First-principles data

Pt3Cu2 [R-3m] was studied in MACE-MPA-0 (machine-learned potential), where its ΔEf equals -0.07 eV/atom.
Within rVV10, 1T-PdSe2 [P-3m1] is found to have a second-order elastic constant C33 of 65.53 GPa, a second-order elastic constant C44 of 13.13 GPa and a Poisson's ratio νH in the Hill approximation of 0.344.
HoCsSe2 [R-3m, #166] was studied in PBEsol, where its volume equals 31.2 Å³ per atom.
Hf3Zr3CN [P3, #143] ((1+1) SL) was studied in PBEsol, where its ΔEf equals -0.75 eV/atom.
V2Ru4ZnSi [P4/mmm, #123] ((1+1) SL) was studied in PET-OMat-S (machine-learned potential), where its ΔEf equals -0.44 eV/atom.
CdTiGa2 [P4/mmm, #123] was studied in rev-vdW-DF2, where its calculated bandgap equals 0.00 eV.
D0a TiCu3 was studied in r2SCAN, where its mean density of states in a window of roughly ±0.4 eV centred on EF equals 0.561 states/eV per atom.
Cr8InGa [P4/m] (1 + 1 superlattice) was studied in PBEsol (remark: not the ground state; doubtful), where its R(589 nm) equals 62.55 %, its n(589 nm) equals 4.758, its n(193 nm) equals 1.564 and its extinction coefficient k at 193 nm equals 2.175.
Ti4GaCuZn6 [P2/c, #13] ((2+2) SL) was studied in HSE06, where its magnetic moment equals 0.50 μB/atom.
Within PBEsol, PdCuSe4 [P2/m, #10] is found to have a vt (polycrystal) of 2.020 km/s and a Debye temperature from elastic wave velocities of 250.0 K.
Hf3Nb3Si2 [R-3] (2 + 2 superlattice) was studied in MACE-MPA-0 (machine-learned potential), where its bulk modulus B0 equals 163 GPa.
Within HSE06, chalcopyrite zinc tin diarsenide is found to have a volume of 25.5 Å³ per atom. As measured, ZnSnAs2 (I-42d) has a volume of 25.04 Å³/atom (diffraction).